Simulation summary

Compound, Space group, System, Method, Remark, Result, lab value
WMoNaK3O8, P3m1, -, MACE-MPA-0 (machine-learned potential), -, lowest zone-center optical phonon frequency (negative if imaginary) -30.06 cm-1, -
strontium hafnate (SrHfO3), Cmcm, +1.5% biaxial strain in the (010) plane, MACE-MPA-0 (machine-learned potential), -, cell volume per atom 14.2 Å^3/atom, -
Pb3Cd2S2Te3, R3m, -, r2SCAN, -, E_form -0.46 eV atom⁻¹, -
Ga2AlInS6, Cm, -, r2SCAN, without LO-TO splitting, highest Γ-point phonon frequency 398 cm-1, -
Au3Cu, Pmm2, -, HSE06, doubtful: it includes the strain energy of another functional's geometry, E_form -0.01 eV atom⁻¹, Au3Cu (phase not stated): formation enthalpy = -16.1 kJ/mol (298 K)
InZr4B2S, P-6m2, -, r2SCAN+D3(BJ)-ATM, -, E_form -0.99 eV atom⁻¹, -
InAl5As3Sb3, P3m1, -0.5% biaxial strain in the (11-20) plane, r2SCAN, -, "strain energy E_s 0.544 meV per atom; average in-plane normal stress (+ tensile, − compressive) -0.648 GPa", -
Ag7Sn, Fm-3m, -, GFN1-xTB (tight binding), -, cell volume per atom 18.2 Å^3/atom, -
ordered Cd0.25Zn0.75S, Amm2, on the lattice of MgZn3S4, HSE06, -, calculated smallest direct gap 2.970 eV, "Cd0.25Zn0.75S (alloy, P63mc): band gap = 3.2 eV (film, optical absorption)"
Co4Rh, R-3m, -, HSE06, -, E_form -0.16 eV atom⁻¹, -
Fe6SiGe2, P-62m, -, WC, -, magnetic moment per atom 1.36 μB per atom, -
Ni3Nb2Mg, P4/mmm, -, PET-OMAD-S (machine-learned potential), without LO-TO splitting, highest Γ-point phonon frequency 282 cm-1, -
HfBe5, P6/mmm, -, PBEsol, -, phonon contribution to the basal-plane electrical resistivity at 300 K 28.04 μΩ cm; phonon-limited electrical resistivity ρ_c at 300 K 29.44 μΩ cm; λ_ep 0.427; mean free path l_e of conduction electrons at 300 K 9.014 nm, -
Li2ThSr2S5, C2/m, -, r2SCAN, -, static relative permittivity 14.0, -
AlPSiS, P3m1, -, r2SCAN+rVV10, -, directionally averaged hole effective mass (harmonic mean) 0.554 m_e, -
cubic diamond (carbon), -, -1% uniaxial strain along [110], r2SCAN, -, density 3.558 g/cc; mean distance to the closest neighbouring atom 1.534 Å; shortest bond length from C to its first coordination sphere 1.534 Å; longest C–X distance (X = first-shell neighbor) 1.543 Å; ⟨ε_⊥⟩ 0.060 %, "unstrained C (diamond, Fd-3m): density = 3.5152 g/cm³ (298 K, natural, average of 35 diamonds)"
ordered Hg0.2Zn0.8Te, R3m, at 2 GPa, r2SCAN, -, lowest zone-center optical phonon frequency (negative if imaginary) 18.88 cm-1, -
titanite-type CaGe2O5, C2/c, -, SOGGA11-X, -, calculated bandgap 6.81 eV, -
Ti4CN3, Cmmm, -, AM05, -, cell volume per atom 9.4 Å^3/atom, -
GaZn2Cu, Pmm2, -, OFR2, -, electronic DOS in a window of about ±0.2 eV centered on the Fermi energy 0.226 states/eV per atom; average band velocity magnitude at E_F 9.878 10⁵ m/s, -
ZnCdMgO3, P3m1, "+1.5% uniaxial strain along [1-100], other dimensions held", PBEsol, -, strain energy E_s 1.159 meV per atom; tension-positive uniaxial stress 2.419 GPa, -
orthorhombic perovskite yttrium indium oxide, -, -, SevenNet-0 (machine-learned potential), -, cell volume per atom 13.4 Å^3/atom, YInO3 (P63cm): volume = 13.86 Å³/atom (diffraction)
Al5Ni2IrRu2, P4mm, -1.5% uniaxial strain along [100], HSE06, -, calculated bandgap 0.00 eV, -
Heusler InCu2Lu, Fm-3m, -, PET-OMat-S (machine-learned potential), -, cell volume per atom 17.4 Å^3/atom, volume = 17.24 Å³/atom (diffraction)
AlAu2Mg, P6_3/mmc, -, r2SCAN, -, E_form -0.54 eV atom⁻¹, -
KLiBe2Bi2, P-3m1, -, mBEEF, -, conduction-band effective mass 0.16 m_e, -
In2Mg3Se6, R3, -, r2SCAN, -, static relative permittivity 8.5, -
h-BN-type magnesium oxide, -, +1.5% biaxial strain in the (11-20) plane, TPSSh, -, "calculated smallest direct gap 4.239 eV; strain energy E_s 2.925 meV per atom; average in-plane normal stress (+ tensile, − compressive) 2.854 GPa", unstrained MgO (Fm-3m): band gap = 7.8 eV (direct)
SnPb4S3Se2, Imm2, -, HSE06, -, E_form -0.53 eV atom⁻¹, -
Tl4HgCd3Cl4, I-42m, -, vdW-DF3-opt1, doubtful: it includes the strain energy of another functional's geometry, "E_mix (ref. HgTlCl and CdTlCl, both P4/nmm) -3.426 meV per atom", -
potassium azide (KN3), R-3m, -, RPA@r2SCAN, -, E_form 0.00 eV atom⁻¹, "KN3 (I4/mcm): formation enthalpy = 1.381 kJ/mol, or 0.003577 eV/atom (thermochemical measurement)"
BiKFr2H2F4, I4/mmm, -, PET-MAD-S 1.6 (machine-learned potential), -, lowest zone-center optical phonon frequency (negative if imaginary) 22.40 cm-1, -